{"compound": "orthorhombic Li2GeWO6", "space_group": "Pnn2", "method": "DFT-r2SCAN", "computed minimum direct band gap [eV]": 3.03}
{"compound": "Ca2CoO4", "space_group": "P21/c", "method": "r2SCAN+U", "V/N [Å^3/atom]": 11.9}
{"compound": "B2 FeCo", "method": "DFT-r2SCAN", "V/N [Å^3/atom]": 11.4, "observed": "volume 11.66 Å³/atom (diffraction)"}
{"compound": "trigonal Cs2SnF6 (cesium hexafluorostannate)", "space_group": "P-3m1", "method": "DFT-r2SCAN", "formation enthalpy [eV atom⁻¹]": -3.02}
{"compound": "hexagonal Gd6PtAu2", "space_group": "P-62m", "method": "DFT-PBE", "maximum magnetic moment on an individual atom [μ_B]": 7.23, "saturation magnetisation μ_0M_s [T]": 2.21, "spin polarization ratio at the Fermi energy (absolute value) [%]": 0.0, "FM stabilisation energy against the most favourable competing order [meV per magnetic atom]": 19}
{"compound": "rhombohedral bismuth ferrite", "space_group": "R3c", "method": "r2SCAN+rVV10", "theoretical density [g cm⁻³]": 8.48, "energy relative to competing phases [meV atom⁻¹]": -2, "cohesive energy (E_coh) [eV atom⁻¹]": 4.75, "observed": "density 8.33 g/cm³ (rhombohedral R3c, powder, X-ray density, XRD Rietveld)"}
{"compound": "CdSiP2", "space_group": "Pmc21", "method": "DFT-r2SCAN", "theoretical density [g cm⁻³]": 3.94, "cohesive energy (E_coh) [eV atom⁻¹]": 3.36, "observed": "CdSiP2 (chalcopyrite, I-42d): density 4 g/cm³"}
{"compound": "cubic BaIrP", "space_group": "P2_13", "method": "DFT-PBE", "formation enthalpy [eV atom⁻¹]": -0.95}
{"compound": "orthorhombic Mn2SiO4 (manganese orthosilicate)", "space_group": "Fddd", "method": "a study of an altermagnet's splitting in HSE06 (with r2SCAN+U's k-mesh correction)", "remark": "from a coarse k-mesh", "HSE06-calculated average altermagnetic (AM) splitting of opposite-spin bands [eV]": 0.161}
{"compound": "tetragonal Rb2CaTa2O7", "space_group": "I4/mmm", "method": "r2SCAN+rVV10", "formation enthalpy [eV atom⁻¹]": -3.00}
{"compound": "tetragonal BiTeI (bismuth telluroiodide)", "space_group": "P4_2/mmc", "method": "r2SCAN+rVV10", "theoretical density [g cm⁻³]": 6.56, "energy relative to competing phases [meV atom⁻¹]": 68, "cohesive energy (E_coh) [eV atom⁻¹]": 2.51, "observed": "BiTeI (P3m1): density 6.91 g/cm³ (experimental density)"}
{"compound": "cubic LiScAl2", "space_group": "Fm-3m", "method": "DFT-PBE", "theoretical density [g cm⁻³]": 2.46, "cohesive energy (E_coh) [eV atom⁻¹]": 3.41, "D(E_F) [per eV per atom]": 0.31}
{"compound": "orthorhombic Ba2SrSi3O9", "space_group": "Cmc2_1", "method": "DFT-r2SCAN", "V/N [Å^3/atom]": 15.6}
{"compound": "hexagonal YNbC2", "space_group": "P6_3/mmc", "system": "spin polarisation off", "method": "DFT-r2SCAN", "theoretical density [g cm⁻³]": 6.34, "cohesive energy (E_coh) [eV atom⁻¹]": 6.94, "D(E_F) [per eV per atom]": 0.31}
{"compound": "orthorhombic CaCo3O4", "space_group": "Pnma", "method": "r2SCAN+U", "formation enthalpy [eV atom⁻¹]": -1.69}
{"compound": "rock-salt neodymium antimonide", "method": "DFT-r2SCAN", "remark": "4f moments left out", "net magnetization [μB per atom]": 0.00, "observed": "saturation moment per atom 1.405 μB (single crystal, in a saturating field, 1.8 K, high-field magnetization)"}